{"compound": "InGa2Al2N5", "space_group": "Cm", "system": "+1.6% uniaxial strain along [001]", "method": "PBEsol", "lattice constant a [angstrom]": 16.69, "unit cell dimension b [angstrom]": 3.187, "lattice constant c [angstrom]": 4.603, "ρ [g cm⁻³]": 5.339, "mean distance to the closest neighbouring atom [angstrom]": 1.929, "shortest In nearest-neighbour distance [angstrom]": 2.122}
{"compound": "CdMnTe2", "space_group": "I-42d", "experiment": "CdMnTe2 (alloy, F-43m): band gap = 2.2 eV (293 K, optical absorption edge)", "method": "HSE06", "remark": "not the ground state", "calculated band-gap energy [eV]": 1.51}
{"compound": "GeTiO4", "space_group": "P-3m1", "method": "PBEsol", "lattice constant a [angstrom]": 5.742, "lattice constant c [angstrom]": 18.98, "ρ [g cm⁻³]": 2.261, "mean distance to the closest neighbouring atom [angstrom]": 1.753, "shortest Ge nearest-neighbour distance [angstrom]": 1.737, "longest Ge bond length in the first coordination shell [angstrom]": 1.741}
{"compound": "PbMn", "space_group": "P213", "method": "r2SCAN", "mean density of states in a window of roughly ±0.2 eV centred on E_F [states/eV per atom]": 0.645, "spin polarization ratio near the Fermi energy [%]": -42.29, "maximum spin magnetic moment on a single atom [μB]": 3.799}